When the Rh-Sn compound RhSn₂ (I4/mcm) is calculated with optB88-vdW, the average volume per atom is 20.3 Å^3/atom. In experiments on RhSn2 (I4/mcm), the volume is 19.37 Å³/atom (diffraction).